First-principles data

ordered Ga0.25Al0.75N (space group P-4m2, No. 115), neutral Al vacancy (site 1 of 2), simulation box of 32 atoms
functional: DD-PBE0
computed largest energy gap near the Fermi level: 2.292 eV
computed energy gap between occupied and unoccupied states: 0.000 eV
cell spin magnetic moment: 1 Bohr magnetons
maximum spin magnetic moment on a single atom: 0.185 Bohr magnetons
experiment: Ga0.25Al0.75N (alloy, wurtzite, P63mc): band gap 5.25 eV (film, 300 K, deep-UV photoluminescence)

Pb4CdSTe4 (space group C2/m)
functional: hybrid DFT (HSE06)
remark: doubtful: the k-points may have missed a band edge, or a crossing of bands
computed largest energy gap near the Fermi level: 0.974 eV
computed energy gap between occupied and unoccupied states: 0.974 eV